At the r²SCAN level, Co4Zr4Si7 (I4/mmm) shows a density of 6.33 g/cm³, an energy above competing phases of 10 meV/atom, a cohesive energy of 5.72 eV/atom and a states at Fermi level of 0.37 per eV per atom.

At the r²SCAN+rVV10 level, the (0001) surface of Bi10Se3 (R-3m) shows a work function of 4.16 eV.

At the r²SCAN+rVV10 level, CsLiSO3·2H2O (Cm) shows a volume of 12.3 Å³/atom. In the lab, CsLiSO3·2H2O (Cm) shows a volume of 12.84 Å³/atom (diffraction).

At the r²SCAN level, the (10-10) facet of LuScB2O6 (R-3) shows a surface energy of 1.21 J/m2.

According to r²SCAN+U, V2CuO6 (P-1) has a volume of 12.3 Å³/atom.

At the r²SCAN level, KYC8O8 (P4/mcc) shows a density of 2.63 g/cm³, an energy above competing phases of 336 meV/atom and a cohesive energy of 6.10 eV/atom.

At the r²SCAN+rVV10 level, BeSnSb2 (I-42d) shows a formation energy of -0.03 eV/atom.

According to HSE, MnPbF6 (Fm-3m) has a calculated least direct gap of 3.95 eV.

At the r²SCAN level, RhPt5 (C2/m) shows a density of 19.75 g/cm³, an energy above competing phases of 3 meV/atom, a cohesive energy of 5.65 eV/atom and a states at Fermi level of 1.26 per eV per atom.

At the r²SCAN+DMFT at 600 K with a fixed double counting level, NiFe3P2 (P-62m) (double counting: fixed, bands: r2scan, kelvin: 600) shows a magnetic ions' share of the states at the poorer edge of the gap by DMFT, taken as 0 if there is no gap or a wide band sets it of 0.00 % and a mean lasting moment of the Fe atoms by DMFT of 0.86 μB.

At the r²SCAN level, CaFe6Ga6 (Immm) shows a shear modulus of 68 GPa and a Young's modulus of 169 GPa.

According to HSE, MoCaO4 (F-43m) has a calculated band gap of 6.05 eV. As measured, MoCaO4 (tetragonal scheelite, I41/a) has a band gap of 3.79 eV (powder, UV-vis diffuse reflectance).

At the r²SCAN level, the (20-1) facet of Co2Gd3Ge4 (C2/m) shows a surface energy of 1.19 J/m2.

At the r²SCANh level, AgBa2O3 (Immm) shows a volume of 18.1 Å³/atom.

According to r²SCAN, AuY3 (Pnma) has a formation energy of -0.51 eV/atom.

At the r²SCAN+rVV10 level, the (210) facet of Al2MgSiN4 (Pmn21) shows a surface energy of 2.53 J/m2.